Calculated properties

rVV10 gives C20H13Br2Sb (P-1) (remark: doubtful: it relaxed to a cell whose proportions differ from the given one's by over 8%) a hole effective mass (harmonic mean over directions) of 5.560 mₑ, a Voigt–Reuss–Hill shear modulus of 4.39 GPa, a VRH-averaged elastic modulus E of 11.78 GPa and a Hill-averaged Poisson ratio of 0.341.
r²SCAN gives tetragonal Rb<sub>2</sub>CdGeSe<sub>4</sub> (I-4, tetragonal) (+1.5% shear strain between [100] and [001]) a hole effective mass (harmonic mean over directions) of 0.805 mₑ, an energy difference ΔE with respect to the unstrained lattice of 0.210 meV/atom and a shear stress component of 0.146 GPa.
GGA-PBEsol gives GaAl2P3 (Cc) (+2% uniaxial strain along [100]) a hole effective mass (harmonic mean over directions) of 0.302 mₑ, an energy difference ΔE with respect to the unstrained lattice of 3.145 meV/atom and a uniaxial normal stress (compression negative) of 2.534 GPa.
BEEF-vdW predicts that SrTa2O6 (C2/m) (remark: doubtful) has a hole effective mass (harmonic mean over directions) of 1.428 mₑ.
Experimentally, ZrS3 (P21/m) has a hole mass of 0.87 m_e (along b, nano-ARPES). rev-vdW-DF2 predicts that monoclinic ZrS<sub>3</sub> (P2<sub>1</sub>/m, monoclinic) has a hole effective mass (harmonic mean over directions) of 0.678 mₑ.
GGA-PBEsol gives trigonal UBi<sub>2</sub>O<sub>6</sub> (P-3m1, trigonal) a hole effective mass (harmonic mean over directions) of 1.357 mₑ.
GGA-PBEsol predicts that orthorhombic ordered Mg<sub>0.25</sub>Zn<sub>0.5</sub>Hg<sub>0.25</sub>Se (Ama2, orthorhombic) has a hole effective mass (harmonic mean over directions) of 0.188 mₑ and a ΔE vs. I-4 order of 4.350 meV/atom.
GLLB-SC predicts that high quartz (SiO<sub>2</sub>) (-1.6% uniaxial strain along [0001]) (remark: doubtful) has a hole effective mass (harmonic mean over directions) of 2.634 mₑ.
HSE predicts that spinel ZnGa<sub>2</sub>O<sub>4</sub> (-0.8% uniaxial strain along [001]) (remark: doubtful) has a hole effective mass (harmonic mean over directions) of 1.486 mₑ.
r²SCAN gives tetragonal Cu<sub>3</sub>Sc<sub>3</sub>SiSe<sub>8</sub> (P-4, tetragonal) (remark: doubtful) a hole effective mass (harmonic mean over directions) of 3.663 mₑ.
optB88-vdW gives tetragonal K<sub>2</sub>TeCl<sub>4</sub>Br<sub>2</sub> (I4/mmm, tetragonal) a hole effective mass (harmonic mean over directions) of 1.363 mₑ.
r2SCAN+D3(BJ) predicts that In3GaSe3S (Cm) (-1% biaxial strain in the (100) plane) has a hole effective mass (harmonic mean over directions) of 0.304 mₑ, an energy difference ΔE with respect to the unstrained lattice of 1.777 meV/atom and an average in-plane stress (tensile positive) of -0.996 GPa.
BLYP predicts that cubic Na<sub>2</sub>SnCl<sub>6</sub> (Fm-3m, cubic) (remark: doubtful) has a hole effective mass (harmonic mean over directions) of 1.608 mₑ.
mBJ predicts that tetragonal MgY<sub>2</sub>SiN<sub>4</sub> (I-42m, tetragonal) has a hole effective mass (harmonic mean over directions) of 1.820 mₑ.
GGA-PBEsol gives orthorhombic ZnTiO<sub>3</sub> (Pnma, orthorhombic) (on the lattice of CdTiO3) a hole effective mass (harmonic mean over directions) of 2.077 mₑ and an optical transition energy (median) of 4.606 eV.
PBEsol+D3 predicts that ZnSnO2 (Pmmn) has a hole effective mass (harmonic mean over directions) of 0.682 mₑ.
LDA gives orthorhombic NaHCl<sub>2</sub> (Pnnm, orthorhombic) (+3% uniaxial strain along [010]) (remark: doubtful) a hole effective mass (harmonic mean over directions) of 1.367 mₑ.
r2SCAN+D4 predicts that triclinic PN<sub>2</sub>Br<sub>5</sub> (P1, triclinic) has a hole effective mass (harmonic mean over directions) of 1.769 mₑ.
r²SCAN gives Y4C3 (I-43d) (at 4.5 GPa) a hole effective mass (harmonic mean over directions) of 0.177 mₑ.
WC gives Ca3SO6 (R-3) (remark: doubtful) a hole effective mass (harmonic mean over directions) of 2.295 mₑ.
GGA-PBEsol gives monoclinic ordered Pb<sub>2</sub>CdTe<sub>0.5</sub>S<sub>0.5</sub>Se<sub>2</sub> (C2, monoclinic) (+1.6% biaxial strain in the (100) plane, other dimensions held) (remark: doubtful: the gap is so narrow that the bands may be inverted) a hole effective mass (harmonic mean over directions) of 0.240 mₑ.
PBEsol+D3 predicts that tetragonal ordered Mg<sub>0.5</sub>Cd<sub>0.5</sub>SiAs<sub>2</sub> (I-4, tetragonal) has a hole effective mass (harmonic mean over directions) of 0.211 mₑ, a Voigt–Reuss–Hill shear modulus of 29.40 GPa, a VRH-averaged elastic modulus E of 77.50 GPa, an elastic constant C<sub>11</sub> of 106.2 GPa and an elastic constant C<sub>12</sub> of 52.67 GPa.
r²SCAN gives triclinic TlIBr<sub>6</sub> (P-1, triclinic) a hole effective mass (harmonic mean over directions) of 1.097 mₑ.
r²SCAN gives K2SnF6 (Fm-3m) (remark: doubtful) a hole effective mass (harmonic mean over directions) of 3.994 mₑ.
r²SCAN predicts that monoclinic PbZrO<sub>3</sub> (P2<sub>1</sub>/m, monoclinic) (-2.4% uniaxial strain along [010]) (remark: doubtful) has a hole effective mass (harmonic mean over directions) of 2.446 mₑ.
GGA-PBEsol predicts that cubic Na<sub>3</sub>CaYTe<sub>4</sub> (P-43m, cubic) has a hole effective mass (harmonic mean over directions) of 0.879 mₑ, a Voigt–Reuss–Hill shear modulus of 6.00 GPa, a VRH-averaged elastic modulus E of 16.79 GPa, an elastic constant C<sub>11</sub> of 36.48 GPa and an elastic constant C<sub>12</sub> of 23.40 GPa.
LDA gives trigonal W<sub>2</sub>MoSe<sub>4</sub>Te<sub>2</sub> (P3m1, trigonal) (+1.5% biaxial strain in the (0001) plane) a hole effective mass (harmonic mean over directions) of 0.963 mₑ, an energy difference ΔE with respect to the unstrained lattice of 6.119 meV/atom and an average in-plane stress (tensile positive) of 2.999 GPa.
rev-vdW-DF2 gives monoclinic Zr<sub>2</sub>SnSe<sub>6</sub> (C2/m, monoclinic) (remark: doubtful: the gap is so narrow that the bands may be inverted) a hole effective mass (harmonic mean over directions) of 0.340 mₑ.
r²SCAN gives monoclinic CdTa<sub>2</sub>O<sub>6</sub> (C2/m, monoclinic) a hole effective mass (harmonic mean over directions) of 1.194 mₑ.
r²SCAN predicts that trigonal CaMg<sub>5</sub>As<sub>4</sub> (P-3m1, trigonal) (-1% biaxial strain in the (0001) plane) has a hole effective mass (harmonic mean over directions) of 0.276 mₑ, an energy difference ΔE with respect to the unstrained lattice of 2.036 meV/atom and an average in-plane stress (tensile positive) of -1.466 GPa.
LMBJ predicts that monoclinic K<sub>3</sub>AlP<sub>2</sub> (C2/c, monoclinic) (remark: doubtful) has a hole effective mass (harmonic mean over directions) of 2.672 mₑ.
GGA-PBEsol predicts that rhombohedral Ca<sub>3</sub>Nb<sub>2</sub>O<sub>8</sub> (R-3m, rhombohedral) (remark: doubtful) has a hole effective mass (harmonic mean over directions) of 1.847 mₑ.